P2 Se6 Tl1 Y1 in P21 by r²SCAN → formation enthalpy -0.77 eV per atom
Nd2Mn4Ir13 in R3m by r²SCAN (remark: 4f moments left out) → net magnetization 0.16 μB/atom
Ba2BeN2 in I4/mmm by r²SCAN → incompressibility 64 GPa
B1 Ba1 F10 P1 in P-62m by HSE → theoretical bandgap 10.02 eV
Fe3Al in P63/mmc by r²SCAN → formation enthalpy -0.14 eV per atom; vs expt.: Fe3Al (Fm-3m): formation enthalpy = -78 kJ/mol (assessed experimental data)
Ag1 Te1 Y2 in R-3m, V_Ag^{0}, Ag-rich by r2SCAN+rVV10 → defect formation enthalpy ΔH_f 0.90 eV
LaBN2 in P-1 by r2SCAN+rVV10 → volume 12.6 Å^3/atom; vs expt.: volume = 12.64 Å³/atom (diffraction)
Pd16O in I-43m by r²SCAN (remark: the magnetic order is undecided) → maximum on-site magnetic moment 0.20 Bohr magnetons, magnetic polarization J 0.12 T, absolute value of the spin polarization at E_F 31 %, energy by which FM order is favored over the best competing order 1.2 meV per magnetic atom